Simulation summary

MgHg<sub>2</sub>Se<sub>3</sub> in No. 186, keeping the MgCd<sub>2</sub>Se<sub>3</sub> lattice | HSE06 | calculated minimum vertical band gap: 0.708 eV
K<sub>2</sub>PdO<sub>2</sub> in No. 36 | r²SCAN | total (electronic + ionic) dielectric constant: 8.2
WO<sub>2</sub> in No. 225 | r²SCAN | DOS within ~0.2 eV of E<sub>F</sub>: 1.535 states/eV per atom | Fermi-surface average of v<sub>F</sub>: 1.925 10⁵ m/s
Pb3Si5 in I-42m | LDA | lowest zone-center optical phonon frequency (negative if imaginary): 47.79 1/cm
NbRhZn in I4mm | revTPSS (remark: doubtful: it includes the strain energy of another functional's geometry) | ΔH<sub>f</sub>: -0.29 eV atom⁻¹
W in No. 223, +2.4% (110) biaxial strain | EAM (force field) (remark: without LO-TO splitting) | highest phonon wavenumber at q = 0 (without LO–TO splitting): 196 1/cm
ordered Ba<sub>0.8</sub>Sr<sub>0.2</sub>Te in No. 139 | rev-vdW-DF2 | harmonic mean of the directional hole effective masses: 0.281 m_e
MgYIn<sub>2</sub>O in No. 123 | WC | DOS within ~0.4 eV of E<sub>F</sub>: 0.462 states/eV per atom
LiMgPdSn-type CrFeCoGa | GGA-PBEsol (remark: doubtful) | net spin moment: 0.48 μ_B/atom; vs expt.: saturation moment per atom = 0.5175 μB (cubic quaternary Heusler, LiMgPdSn type, 8 K, magnetisation isotherm)
MgZnO2 in P-4m2, +1% uniaxial strain along [001] | BLYP | atomic volume: 12.8 A^3/atom
MnFe<sub>2</sub>Pb<sub>3</sub> in No. 65 | HSE06 | ΔH<sub>f</sub>: 0.17 eV atom⁻¹
zinc-blende BeS, -1% (110) biaxial strain | r²SCAN | atomic volume: 14.2 A^3/atom